DFT results

We ran DFT-r2SCAN on SnGe3 (space group P-4m2) and found that its lattice parameter a is 4.169 angstrom, its length of lattice vector c is 5.929 angstrom, its density is 5.423 g cm⁻³, its mean nearest-neighbour distance is 2.529 angstrom, its shortest Sn–X distance (X in the first shell) is 2.619 angstrom and its maximum first-shell bond length around tin is 2.619 angstrom.
We ran DFT-r2SCAN on Na2Mg2PAs (space group P4mm) and found that its lattice parameter a is 4.339 angstrom, its length of lattice vector c is 6.994 angstrom, its density is 2.529 g cm⁻³ and its mean nearest-neighbour distance is 2.720 angstrom.
We ran DFT-r2SCAN on SnGe2Si7 (space group R3m) and found that its lattice parameter a is 3.958 angstrom, its length of lattice vector c is 48.56 angstrom, its density is 3.484 g cm⁻³ and its mean nearest-neighbour distance is 2.384 angstrom.
We ran DFT-r2SCAN on BeHg2ZnTe4 (space group R3m) (+2.4% biaxial strain in the (10-10) plane) and found that its lattice parameter a is 4.352 angstrom, its length of lattice vector c is 44.72 angstrom, its density is 6.554 g cm⁻³, its mean nearest-neighbour distance is 2.664 angstrom, its shortest Te–X distance (X in the first shell) is 2.468 angstrom and its maximum first-shell bond length around tellurium is 2.843 angstrom.
When In3AsSb2 (space group P-3m1) is calculated with DFT-r2SCAN, the lattice parameter a is 4.161 angstrom, the length of lattice vector c is 10.60 angstrom, the density is 6.928 g cm⁻³ and the mean nearest-neighbour distance is 2.938 angstrom.
We ran DFT-r2SCAN on Ru2Co2Ni (space group P2/m) (-3% biaxial strain in the (001) plane) and found that its lattice parameter a is 4.381 angstrom, its lattice parameter b is 2.527 angstrom, its length of lattice vector c is 10.60 angstrom, its density is 10.82 g cm⁻³, its mean nearest-neighbour distance is 2.485 angstrom and its shortest Co–X distance (X in the first shell) is 2.443 angstrom.
We ran DFT-r2SCAN on WMoC2 (space group Amm2) and found that its lattice parameter a is 2.913 angstrom, its lattice parameter b is 5.655 angstrom, its length of lattice vector c is 10.08 angstrom, its density is 12.15 g cm⁻³ and its mean nearest-neighbour distance is 2.194 angstrom.
We ran DFT-r2SCAN on B6AsP3Sb2 (space group P1) and found that its lattice parameter a is 5.887 angstrom, its lattice parameter b is 5.888 angstrom, its length of lattice vector c is 5.897 angstrom, its density is 4.741 g cm⁻³ and its mean nearest-neighbour distance is 2.014 angstrom.
We ran DFT-r2SCAN on ZnBeTe2 (space group P-4m2) and found that its lattice parameter a is 4.152 angstrom, its length of lattice vector c is 5.926 angstrom, its density is 5.357 g cm⁻³, its mean nearest-neighbour distance is 2.517 angstrom, its shortest Te–X distance (X in the first shell) is 2.483 angstrom and its maximum first-shell bond length around tellurium is 2.622 angstrom.
We ran DFT-r2SCAN on anosovite-type tantalum(V) nitride and found that its lattice parameter a is 3.872 angstrom, its lattice parameter b is 10.26 angstrom, its length of lattice vector c is 10.30 angstrom, its density is 9.950 g cm⁻³, its mean nearest-neighbour distance is 1.994 angstrom and its average distance d_avg from Ta to the 6 nearest atoms is 2.087 angstrom. In experiments on Ta3N5 (Cmcm), a = 3.893, b = 10.264, c = 10.264 Å (diffraction, on the paper's own axes) and the density is 9.85 g/cm³.
When GaTa4Ge (space group I422) is calculated with DFT-r2SCAN, the lattice parameter a is 6.250 angstrom, the length of lattice vector c is 5.141 angstrom, the density is 14.33 g cm⁻³, the mean nearest-neighbour distance is 2.644 angstrom and the average distance d_avg from Ga to the 10 nearest atoms is 2.659 angstrom.
When Al5CoSc (space group P4/mmm) is calculated with DFT-r2SCAN, the lattice parameter a is 4.102 angstrom, the length of lattice vector c is 6.631 angstrom, the density is 3.553 g cm⁻³ and the mean nearest-neighbour distance is 2.554 angstrom.